formula, space group, case, theory, remark, result, experiment
stishovite (O2Si), -, -, PBEsol, -, lowest optical phonon at the zone centre (negative if imaginary) 211.6 cm⁻¹; mean lattice thermal conductivity at 300 K 80.50 W/(m K); lattice thermal conductivity across the c axis at 300 K 62.93 W/(m K); lattice thermal conductivity along the c axis at 300 K 115.6 W/(m K); mean lattice thermal conductivity at 300 K with a single isotope of each element 82.22 W/(m K), "thermal conductivity = 80 W/(m K) (single crystal, 295 K, time-domain thermoreflectance)"
monoclinic AlCu2Ni, "P2/m, No. 10", -, PET-OMAD-S (machine-learned potential), -, volume 11.7 Å³/atom, -
2H-AlN, -, "biaxially strained by +2% in the (0001) plane, cell otherwise fixed", PBEsol, -, "hole mass (harmonic mean over directions) 0.630 m_e; energy relative to the unstrained cell 12.13 meV/atom; mean in-plane stress, positive in tension 9.476 GPa", -
ThCr2Si2-type Co2ScSi2, -, -, PBEsol, -, elastic constant C33 300.0 GPa; elastic constant C44 101.0 GPa; Poisson's ratio (Hill average) 0.263; longitudinal speed of sound in a polycrystal 7.394 km/s; transverse speed of sound in a polycrystal 4.195 km/s; elastic Debye temperature 586.6 K, -
rocksalt MgO, -, under an applied pressure of 4.5 GPa, PBEsol, -, hole mass (harmonic mean over directions) 0.850 m_e; shear modulus (Hill average) 135.2 GPa; Young's modulus (Hill average) 322.8 GPa; elastic constant C11 332.2 GPa; elastic constant C12 97.54 GPa, "MgO (Fm-3m) at ambient pressure: shear modulus = 132 GPa (ceramic, 298 K, extrapolated to zero porosity), Young's modulus = 332 GPa (298 K, Irtran 5), C11 = 293 GPa (single crystal); MgO (periclase, Fm-3m) at ambient pressure: C12 = 95 GPa (single crystal)"
trigonal NNbTi, "P3m1, No. 156", -, PBEsol, -, density 6.739 g/cm³; mean distance to the nearest neighbour 2.104 Å; lattice constant a 3.023 Å; lattice constant c 4.818 Å; mean distance from the Nb site to its 3 nearest neighbours 2.166 Å, -
trigonal ordered CdS0.5Se0.5, "P3m1, No. 156", -, RPBE, -, calculated smallest direct gap 0.755 eV, -
hexagonal SrZn5, "P6/mmm, No. 191", -, PET-OMAD-S (machine-learned potential), -, volume 17.8 Å³/atom, SrZn5 (Pnma): volume = 19.59 Å³/atom (diffraction)
tetragonal CoCuMoRh, "I-4m2, No. 119", -, PBEsol, -, "resistivity times mean free path, ρλ (mean over directions) 9.137 10⁻¹⁶ Ω m²; resistivity times mean free path, ρλ (in the basal plane) 7.369 10⁻¹⁶ Ω m²; resistivity times mean free path, ρλ (along c) 17.56 10⁻¹⁶ Ω m²; Poisson's ratio (Hill average) 0.340; longitudinal speed of sound in a polycrystal 6.000 km/s; transverse speed of sound in a polycrystal 2.955 km/s", -
zincblende AlP, "F-43m, No. 216", -, PET-OMat-S (machine-learned potential), -, volume 20.9 Å³/atom, -
cubic Laves phase Al2La, Fd-3m, -, PBE, -, density of states within about 0.2 eV of the Fermi level 0.620 states/eV per atom, -
B2 AlCo, -, -, r2SCAN, -, "density of states within about 0.2 eV of the Fermi level 0.358 states/eV per atom; mean Fermi velocity 3.263 10⁵ m/s; Drude plasma energy (mean over directions) 3.819 eV; resistivity times mean free path, ρλ (mean over directions) 19.46 10⁻¹⁶ Ω m²", -
trigonal CaSb2Zn2, "P-3m1, No. 164", -, PBEsol, -, density of states within about 0.2 eV of the Fermi level 0.049 states/eV per atom; elastic constant C11 92.84 GPa; elastic constant C12 36.88 GPa; elastic constant C13 29.04 GPa; elastic constant C33 77.38 GPa; elastic constant C44 -1.79 GPa, -
L12 Ni3Si, -, under an applied pressure of 3 GPa, PBEsol, -, lattice constant a 3.447 Å; density 8.277 g/cm³; mean distance to the nearest neighbour 2.437 Å; shortest distance from Ni to its first shell of neighbours 2.437 Å; longest distance from Ni to its first shell of neighbours 2.437 Å; change in volume -1.208 %, "Ni3Si (cubic, Pm-3m) at ambient pressure: density = 7.87 g/cm³ (calculated from X-ray lattice constants); Ni3Si (L1_2, Pm-3m) at ambient pressure: a = 3.5 Å"
hexagonal AsLi3, "P6_3/mmc, No. 194", -, HSE06@PBE, -, calculated smallest direct gap 2.572 eV, -
rhombohedral CNNaO, "R3m, No. 160", -, GLLB-SC, -, hole mass (harmonic mean over directions) 2.275 m_e, -
rhombohedral BInPSb, "R3m, No. 160", -1.5% (0001) biaxial strain, optB88-vdW, -, calculated smallest direct gap 0.665 eV, -
cubic BaF2, "Fm-3m, No. 225", under an applied pressure of 2.5 GPa, PBEsol, -, electron effective mass 0.48 m_e, -
chalcopyrite GaLiTe2, -, under an applied pressure of 0.5 GPa, PBEsol, -, lattice constant a 6.278 Å; lattice constant c 11.72 Å; density 4.770 g/cm³; mean distance to the nearest neighbour 2.638 Å; shortest distance from Te to its first shell of neighbours 2.616 Å; longest distance from Te to its first shell of neighbours 2.705 Å, "GaLiTe2 (chalcopyrite, I-42d) at ambient pressure: a = 6.338, c = 11.701 Å (300 K, powder XRD)"
cubic AsB, "F-43m, No. 216", -, PBE+D3, -, calculated band gap 1.18 eV, "band gap = 1.82 eV (cubic (zinc blende), single crystal, 300 K, UV-visible absorption)"
KNaF2, P4/mmm, -, PBEsol, doubtful: the cell and its end members may not have kept one structure, energy of mixing from NaF and KF in the Fm-3m structure 74.12 meV/atom, -
3R-AlCuO2, -, -, PBE, -, lowest optical phonon at the zone centre (negative if imaginary) 152.1 cm⁻¹, -
monoclinic AlBN2, "Cm, No. 8", -, HSE06@PBE, -, calculated band gap 4.23 eV, -
trigonal CdPb2S2Se, "P-3m1, No. 164", -, PBEsol, -, shear modulus (Hill average) 25.04 GPa; Young's modulus (Hill average) 66.53 GPa; elastic constant C11 93.34 GPa; elastic constant C12 50.33 GPa; elastic constant C13 50.91 GPa, -